First-principles data

crystal & space group & system & method & remark & result & expt. \\
\hline
monoclinic MgLiCl₂Br & P2₁/m & - & SG4 & - & electron effective mass 0.37 m_e & - \\
AgTeSe4 & P2/c & (110) surface, 7.9 Å film & DFT-PBEsol & - & work function φ 5.0 eV & - \\
trigonal Nb₂ZrSi₂C₅ & P3m1 & point defect P_C (next to 3 Nb and 1 Si), 1 out of 20 & DFT (r2SCAN) & - & DOS within ~0.4 eV of E_F 0.239 states/eV per atom & - \\
Ti3RuZn2 & P4/mmm & (110) surface, 10.9 Å film & HISS & doubtful: it includes the strain energy of another functional's geometry & surface energy 2.3 J m-2 & - \\
orthorhombic ZnCd₂SSe₂ (110) & Cmc2₁ & t_film = 12.4 Å & HISS & - & calculated bandgap 2.2 eV & - \\
USb2O6 & C2/m & sheet, 1 layer & rVV10 & - & E_vac − E_VBM 6.4 eV & - \\
HfPt2Se3Te3 & Cm & sheet, 1 layer & rVV10 & - & E_f -0.4 eV per atom & - \\
orthorhombic Sc₄AsBi₃ & Cmmm & - & DFT-PBEsol & - & DOS within ~0.4 eV of E_F 0.270 states/eV per atom & - \\
tetragonal WZn₂MgN₄ (100) & I-42m & t_film = 4.7 Å & hybrid DFT (HSE06) & - & E_vac − E_VBM 6.0 eV & - \\
rhombohedral BiCu₂TlCl₆ & R-3 & point defect Sb_Bi, 1 out of 4 & DFT (r2SCAN) & - & unit-cell edge length a 6.922 Å; unit-cell edge length c 21.14 Å; average bond length at the dopant site (6 nearest neighbors) 2.680 Å; change in cell volume per atom -1.107 % & - \\
trigonal AlGa₂N₃ & P3m1 & point defect C_N (site 2 of 6), C doping level: 16.7% & DFT (LDA) & doubtful & total spin moment per cell 0.210 μB; maximum site-projected spin moment 0.062 μB & - \\
monoclinic Sc₄CN & P2/m & - & hybrid DFT (HSE06) & - & DOS within ~0.4 eV of E_F 0.507 states/eV per atom & - \\
Li2PbMnCl6 & R-3 & - & PET-OMat-S (machine-learned potential) & - & G_Hill 10.66 GPa; isotropic Young's modulus in the Voigt–Reuss–Hill (VRH) scheme 28.23 GPa; single-crystal elastic constant C11 43.09 GPa; single-crystal elastic constant C12 17.18 GPa; single-crystal elastic constant C13 18.97 GPa; single-crystal elastic constant C33 45.01 GPa & - \\
monoclinic Co₄IrRu₂Ti & C2/m & point defect Vac_Ti⁰, cell size N_atoms = 32 & HSE12 & - & DOS within ~0.4 eV of E_F 0.324 states/eV per atom; spin polarization near E_F 5.48 %; maximum site-projected spin moment 2.314 μB & - \\
orthorhombic Cu₃Pd₄Pt & Pmma & - & HISS & - & DOS within ~0.4 eV of E_F 0.387 states/eV per atom & - \\
GaS & R-3m & Ir substituting for Ga, 1 in 14 & TPSS & - & total spin moment per cell 2 μB; maximum site-projected spin moment 1.006 μB & - \\
rhombohedral CrCl3 & R-3 & - & r2SCAN+rVV10 & - & calculated bandgap 2.3 eV & optical gap 1.76 eV (single crystal, low-temperature absorbance) \\
tetragonal MgSrBa₂O & P4/mmm & point defect Ba_Mg⁰, cell size N_atoms = 30 & DFT (r2SCAN) & - & average outward movement of the atoms coordinating the defect site 0.062 Å; maximum host-atom displacement Δr_max 0.097 Å & - \\
arsenopyrite-type IrN₂ (010) & - & t_film = 9.8 Å & DFT (LDA) & doubtful: it includes the strain energy of another functional's geometry & surface energy 3.0 J m-2 & - \\
D03 Fe3Ga & Fm-3m & Mn substituting for Ga, 1 in 8 & DFT (LDA) & doubtful: it includes the strain energy of another functional's geometry & substitution energy E_sub 1.5 eV & - \\
orthorhombic VGaO₄ (110) & Cmcm & t_film = 9.2 Å & SOGGA & - & electron affinity 3.6 eV & - \\
monoclinic Sc₆SiAs₂Se₃ & C2/m & point defect Vac_Se⁰ (site 1 of 2), 36-atom cell, μ_i = μ_i(pure element) & DFT-PBEsol & - & formation energy E_f 4.0 eV & - \\
AgInP2Se6 & P-31c & sheet, 2 layers & HISS & - & electron affinity 4.3 eV & - \\
tetragonal WTi₂Si₂ & P4/mbm & - & DFT (r2SCAN) & - & DOS within ~0.4 eV of E_F 0.426 states/eV per atom; single-crystal elastic constant C13 112.1 GPa; single-crystal elastic constant C33 257.7 GPa; single-crystal elastic constant C44 145.3 GPa; Poisson's ratio from the Hill-averaged bulk and shear moduli 0.227; longitudinal wave speed c_L in a polycrystal 6.898 km/s & - \\